Calculated properties

Q: What does HSE06 hybrid DFT give for C15 ZrCo2 (+1.5% equibiaxial strain in (001))?
A: The atomic volume is 13.3 Å3/atom.
Measurements on unstrained ZrCo2 (Fd-3m) find a volume of 13.89 Å³/atom (diffraction).

Q: What does DFT (PBEsol) give for ScPt6Ag in P4/mmm?
A: The atomic volume is 15.4 Å3/atom.